DFT (LDA) predicts that a MgZn2Te3(100) slab (I-4m2) (film thickness 8.7 Å) has an electron affinity (EA) of 3.78 eV.
DFT (LDA) gives a CsVSe3(110) slab (C222_1) (film thickness 19.4 Å) a calculated bandgap of 0.00 eV.
vdW-DF2 gives BaZnGa (P6_3/mmc) an electronic DOS in a window of about ±0.4 eV centered on the Fermi energy of 0.854 states/eV per atom.
DFT-PBEsol predicts that the Ge_C defect in KNiAu3C6N6 (P312) (1 out of 12) has a net spin magnetization integrated over the cell of 4 μB and a max. atomic spin moment m_s of 1.557 μB.
SevenNet-l3i5 (machine-learned potential) predicts that La2CoCuO6 (R-3) has a lowest optical-branch frequency at the BZ center (negative for an imaginary mode) of -31.82 cm-1.
DFT-r2SCAN gives a TaIr3(0001) slab (R-3m) (film thickness 4.5 Å) a calculated bandgap of 0.00 eV.
PBEsol+DMFT gives a V3C2(0001) slab (R-3c) (film thickness 6.8 Å) a max. long-lived d moment (PM state) of 0.579 μB, a max. instantaneous d moment of 1.875 μB and a quasiparticle mass enhancement 1/Z of 1.549.
DFT-PBEsol gives the (001) surface of Fe4Pt3Pd2 (C2/m) (7.7 Å film) a net magnetization of 1.60 μB/atom.
HSE12 predicts that a 2D sheet of GeBi2Se4 (R-3m) (2-layer) has a calculated min. direct gap of 1.137 eV.
r²SCAN+rVV10 gives the La_U defect in U2Co2In (P4/mbm) (1 out of 12) an electronic DOS in a window of about ±0.4 eV centered on the Fermi energy of 1.460 states/eV per atom.
PBEsol+D3 predicts that ordered SnS1.2Se0.8 (P3m1) has a calculated largest spacing between adjacent energy levels near the Fermi level of 0.650 eV and a calculated E_LUMO − E_HOMO of 0.650 eV. As measured, SnS1.2Se0.8 (alloy, P-3m1) has an optical gap of 1.71 eV (300 K, piezoreflectance).
BEEF-vdW predicts that an ordered Mg0.2Cd0.8Se(100) slab (I-4) (film thickness 19.1 Å) (remark: doubtful: it includes the strain energy of another functional's geometry) has a surface formation energy of 0.61 J/m².
PET-OMat-S (machine-learned potential) gives TiCo (Cmcm) a mean atomic volume of 13.3 Å3/atom.
DFT-r2SCAN predicts that a Ca2Rh(111) slab (Fm-3m) (film thickness 15.7 Å) has a work function of 2.60 eV.
DFT-PBEsol gives an ordered CdS0.8Te0.2(100) slab (I-4m2) (film thickness 6.3 Å) a surface formation energy of 0.40 J/m².
DFT-r2SCAN gives the Au_Pd defect in B2 ScPd (1 out of 16) an a of 3.301 Å, a mean distance between the dopant and its 8 nearest neighbours of 2.882 Å and a volume change per atom of 0.530 %.